First-principles data

formula & symmetry & case & method & calculated smallest direct gap [eV] & measured \\
\hline
Cs$_{2}$Cu$_{2}$TiSe$_{4}$ & P4$_{2}$/mcm & at p = 1 GPa & PBE & 1.586 & - \\
HfZrO$_{4}$ & P$\bar{3}$m1 & [1$\bar{1}$00], [11$\bar{2}$0] shear strain component = +2.25% & PBE+D3(BJ) & 4.363 & - \\
KYS2 & R-3m & +3% biaxial strain in the (0001) plane, other dimensions held & HSE06@PBE & 4.198 & - \\
Ga$_{3}$B$_{2}$N$_{5}$ & I$\bar{4}$m2 & [001], [110] shear strain component = +4.5% & PBE0 & 5.000 & - \\
LiYTe$_{2}$ & R3m & - & WC & 2.005 & - \\
BaCuSF & P4/nmm & - & r²SCAN+D3(BJ) & 1.877 & optical gap = 3.2 eV (at about 300 K) \\
MgZn$_{3}$O$_{4}$ & P3m1 & - & PBE0@PBE & 3.744 & MgZn3O4 (alloy, P63mc): band gap = 3.83 eV (film, optical absorption) \\
CdMg$_{4}$S$_{4}$Te & R3m & - & PBEsol+D3(BJ) & 0.740 & - \\
perovskite KTaO$_{3}$ & - & (111) plane strained biaxially by +2.4% & GW (G0W0@LDA) & 3.995 & unstrained KTaO3 (Pm-3m): smallest direct gap = 4.15 eV (295 K, spectroscopic ellipsometry) \\
Ba$_{2}$LaSbO$_{6}$ & R$\bar{3}$ & - & PBEsol & 4.070 & - \\
InGaAs$_{2}$ & Pmn2$_{1}$ & fixed InGaP$_{2}$ cell & r²SCAN & 1.036 & unstrained Ga0.5In0.5As (alloy, F-43m): band gap = 0.75 eV \\
SnGeS$_{2}$ & Pmn2$_{1}$ & at p = 4 GPa & GW (G0W0@PBE) & 1.339 & - \\